First-principles data

tricalcium tungstate (Ca3WO6) (P2_1/c, #14)
functional: r²SCAN
mean atomic volume: 12.8 Å³/atom
observed: volume = 12.91 Å³/atom (diffraction)

Cu2NNi6 (Fm-3m, #225)
functional: r²SCAN
mean atomic volume: 10.2 Å³/atom

CaTi2O4 (Cmcm)
functional: r²SCAN
mean atomic volume: 10.7 Å³/atom
observed: volume = 10.87 Å³/atom (diffraction)

CHfIn7O32V7 (Cm, #8)
functional: PBEsol
mean atomic volume: 13.1 Å³/atom

AlLiPt2 (P4/mmm, #123)
functional: r²SCAN
mean atomic volume: 13.4 Å³/atom

Co2Ga3Li2 (I4/mmm, #139)
functional: PBEsol
mean atomic volume: 13.0 Å³/atom

BiS2Y4 (Cmcm, #63)
functional: r2SCAN+rVV10
mean atomic volume: 25.0 Å³/atom

N3Sb12SnTiZr19 (P312, #149)
functional: PBEsol
mean atomic volume: 19.9 Å³/atom

As4Ba2O2TaTi3 (Cmmm, #65)
functional: r²SCAN
mean atomic volume: 20.5 Å³/atom

pyrite-type platinic oxide
functional: B3LYP
mean atomic volume: 10.1 Å³/atom

NiGe (P213)
functional: r²SCAN
mean atomic volume: 12.8 Å³/atom
observed: NiGe (Pnma): volume = 13.40 Å³/atom (diffraction)

monoclinic molybdenum(IV) oxide (P2_1/c, #14)
functional: r2SCAN+rVV10
mean atomic volume: 10.9 Å³/atom
observed: volume = 10.96 Å³/atom (diffraction)

L21 GeRu2V
functional: r²SCAN
mean atomic volume: 13.4 Å³/atom

AgAlAs2Li4Se (Cccm, #66)
functional: HSE06
mean atomic volume: 18.4 Å³/atom

NiTe4W (P2_1/m, #11)
functional: r2SCAN+rVV10
mean atomic volume: 25.1 Å³/atom

half-Heusler yttrium platinum antimonide
functional: r²SCAN
mean atomic volume: 24.6 Å³/atom
observed: volume = 23.05 Å³/atom (diffraction)

CuO3Y (Pbcm, #57), spin-unpolarized
functional: r²SCAN
mean atomic volume: 12.1 Å³/atom

Bi7As9O24 (P1)
functional: r2SCANh
mean atomic volume: 16.2 Å³/atom

GaInN4SnZn (P-42_1m, #113)
functional: r²SCAN
mean atomic volume: 13.4 Å³/atom

NiO8Sn6 (Fm-3m, #225)
functional: r²SCAN
mean atomic volume: 15.1 Å³/atom

O7TeZr2 (P2_1/c, #14)
functional: r²SCAN
mean atomic volume: 12.5 Å³/atom

B2 CoTi (Pm-3m, #221), spin-unpolarized
functional: r²SCAN
mean atomic volume: 12.8 Å³/atom

BiLiO4Ti (P2/c, #13)
functional: r2SCAN+rVV10
mean atomic volume: 12.3 Å³/atom

LaAu2HgCd8 (I41/amd)
functional: r²SCAN
mean atomic volume: 21.8 Å³/atom

Bi2O8Se2 (C2/c, #15)
functional: HSE06+D3
mean atomic volume: 14.7 Å³/atom

MgGa2Se4 (R-3m)
functional: HSE06+D3
mean atomic volume: 23.1 Å³/atom

C4Mo3Ti (Pm, #6)
functional: r²SCAN
mean atomic volume: 10.3 Å³/atom

Mo3O12Yb2 (P-42_1m, #113)
functional: r²SCAN
mean atomic volume: 16.3 Å³/atom

AuPd7 (Fm-3m, #225)
functional: r²SCAN
mean atomic volume: 15.3 Å³/atom

Ag3As6Ge5 (I-4, #82)
functional: r²SCAN
mean atomic volume: 22.0 Å³/atom

B8BiHf4Ta2Tl (C2/c, #15)
functional: r²SCAN
mean atomic volume: 13.5 Å³/atom

PRhZn (Pnma, #62)
functional: r²SCAN
mean atomic volume: 14.2 Å³/atom